Computed values

DFT-PBE gives Sc8InGaAl2N12 (P-1) (-4.5% biaxial strain in the (001) plane) (remark: without LO-TO splitting) a highest Γ-point phonon frequency of 747 1/cm.
Experimentally, SiO2 (P3221) at ambient pressure has a highest zone-centre phonon of 1157 cm⁻¹ (1.5 K, infrared reflectivity fit). Vashishta (force field) gives quartz (SiO₂) (P3₁21) (under 5 GPa) (remark: without LO-TO splitting) a highest Γ-point phonon frequency of 660 1/cm.
PET-OMat-S (machine-learned potential) gives CaPb₉Co₂ (P6/mmm) (remark: without LO-TO splitting) a highest Γ-point phonon frequency of 163 1/cm.
PET-OMAD-S (machine-learned potential) gives NaYAsBr (R3m) (at 2 GPa) (remark: without LO-TO splitting) a highest Γ-point phonon frequency of 214 1/cm.
PET-OMat-S+D3(BJ) (machine-learned potential) predicts that RbYOTe (Pmm2) (remark: without LO-TO splitting) has a highest Γ-point phonon frequency of 389 1/cm.
EAM (force field) gives Al2Cu (P-3m1) (remark: without LO-TO splitting) a highest Γ-point phonon frequency of 327 1/cm.
Stillinger-Weber (force field) gives a 2D form of WSSe (+1% equibiaxial in-plane strain) (remark: without LO-TO splitting) a highest Γ-point phonon frequency of 483 1/cm.
PET-MAD-S 1.6 (machine-learned potential) predicts that Sr2ZnN2 (I4/mmm) (+1% biaxial strain in the (001) plane) (remark: without LO-TO splitting) has a highest Γ-point phonon frequency of 681 1/cm.
DFT-PBE predicts that Pt₂MnGa (Fm3̄m) (remark: without LO-TO splitting) has a highest Γ-point phonon frequency of 206 1/cm.
MACE-MPA-0 (machine-learned potential) gives ReNiP (F-43m) (remark: without LO-TO splitting) a highest Γ-point phonon frequency of 213 1/cm.
MACE-MPA-0 (machine-learned potential) predicts that LaLuSc₂O₆ (P4/mmm) (remark: without LO-TO splitting) has a highest Γ-point phonon frequency of 812 1/cm.
DFT-PBE predicts that Mg₂AuGe (F4̄3m) (remark: without LO-TO splitting) has a highest Γ-point phonon frequency of 239 1/cm.
Measurements on BN (F-43m) find a highest zone-centre phonon of 1056 cm⁻¹ (zinc blende (cubic), Raman scattering). AM05 predicts that zinc-blende BN (remark: without LO-TO splitting) has a highest Γ-point phonon frequency of 1081 1/cm.
Measurements on Ge0.25Si0.75 (diamond-type random alloy, Fd-3m) find a highest zone-centre phonon of 502 cm⁻¹ (film, 300 K, Raman scattering). GFN1-xTB (tight binding) predicts that ordered Ge₀.₂₅Si₀.₇₅ (R3m) (biaxial ε_∥ = -1.5%, (0001) plane) (remark: without LO-TO splitting) has a highest Γ-point phonon frequency of 465 1/cm.
PBE+D3(BJ) gives cubic Li₃Bi (Fm3̄m) (biaxial ε_∥ = +2.4%, (001) plane) (remark: without LO-TO splitting) a highest Γ-point phonon frequency of 344 1/cm.
PET-OMat-S (machine-learned potential) gives AuAgSn8 (C222) (remark: without LO-TO splitting) a highest Γ-point phonon frequency of 132 1/cm.
PET-OMat-S (machine-learned potential) predicts that ZnAl₂S₄ (Fd3̄m) (remark: without LO-TO splitting) has a highest Γ-point phonon frequency of 420 1/cm.
DFT-PBE predicts that CdHgSTe (P3m1) (+0.5% uniaxial strain along [0001]) (remark: without LO-TO splitting) has a highest Γ-point phonon frequency of 240 1/cm.
DFT-PBE predicts that α-CTa2 (P-3m1) (remark: without LO-TO splitting) has a highest Γ-point phonon frequency of 646 1/cm.
DFT (LDA) gives HfSSe (P3m1) (remark: without LO-TO splitting) a highest Γ-point phonon frequency of 305 1/cm.
DFT-PBEsol predicts that AuMn (Pm-3m) (remark: not the ground state; without LO-TO splitting) has a highest Γ-point phonon frequency of 179 1/cm.
DFT-PBEsol gives NaLiAu2Se2 (P4mm) (remark: without LO-TO splitting) a highest Γ-point phonon frequency of 200 1/cm.
DFT-PBE gives Cd2ZnS2Se (P3m1) (+2.4% uniaxial strain along [11-20]) (remark: without LO-TO splitting) a highest Γ-point phonon frequency of 301 1/cm.
PET-OMat-S (machine-learned potential) predicts that MnNiZn₂Te₄ (Pmm2) (remark: without LO-TO splitting) has a highest Γ-point phonon frequency of 203 1/cm.